We ran PET-OMAD-S+D3(BJ) (machine-learned potential) on In₅Al₃N₄P₄ (space group P3m1) (remark: without LO-TO splitting) and found that its highest Γ-point phonon frequency is 722 cm-1. When ZrN (space group P63/mmc) (-0.5% uniaxial strain along [0001]) is calculated with SevenNet-0 (machine-learned potential) (remark: without LO-TO splitting), the highest Γ-point phonon frequency is 381 cm-1. We ran PBEsol on GaAs (with the lattice vectors of GaP) (remark: without LO-TO splitting) and found that its highest Γ-point phonon frequency is 304 cm-1. In the lab, unstrained GaAs (F-43m) shows a highest zone-centre phonon of 267.5 cm⁻¹ (zone-centre TO phonon). When rock salt InN (space group Fm3̄m) is calculated with SevenNet-0 (machine-learned potential) (remark: without LO-TO splitting), the highest Γ-point phonon frequency is 267 cm-1. As measured, InN (F-43m) has a highest zone-centre phonon of 457 cm⁻¹ (film, Raman scattering). When FePtNiGa (space group F4̄3m) is calculated with MACE-MPA-0 (machine-learned potential) (remark: without LO-TO splitting), the highest Γ-point phonon frequency is 178 cm-1. We ran PBE+D3(BJ) on GaS (space group P6₃mc) (with the lattice vectors of GaSe) (remark: without LO-TO splitting) and found that its highest Γ-point phonon frequency is 323 cm-1. Experiment gives unstrained GaS (β, P63/mmc) a highest zone-centre phonon of 360.6 cm⁻¹ (single crystal, 298 K, A1g, highest Raman-active mode, Raman scattering). When rock salt CaSe is calculated with PBE (remark: without LO-TO splitting), the highest Γ-point phonon frequency is 169 cm-1. As measured, it has a highest zone-centre phonon of 168 cm⁻¹ (single crystal, infrared reflection). When rock salt SnSe (uniaxial strain ∥ [001]: -0.75%) is calculated with LDA (remark: without LO-TO splitting), the highest Γ-point phonon frequency is 61 cm-1. When Sr₂CP₂Cl₂ (space group C2/m) is calculated with LDA (remark: without LO-TO splitting), the highest Γ-point phonon frequency is 1307 cm-1. We ran PET-MAD-S 1.6 (machine-learned potential) on AlN (with the lattice vectors of GaN) (remark: without LO-TO splitting) and found that its highest Γ-point phonon frequency is 672 cm-1. Experiment gives AlN (F-43m) a highest zone-centre phonon of 646 cm⁻¹ (film, infrared spectroscopic ellipsometry). We ran PBE on CsCl-type SrCd (remark: without LO-TO splitting) and found that its highest Γ-point phonon frequency is 97 cm-1. When a two-dimensional structure of WS₂ is calculated with rSCAN (remark: without LO-TO splitting), the highest Γ-point phonon frequency is 439 cm-1.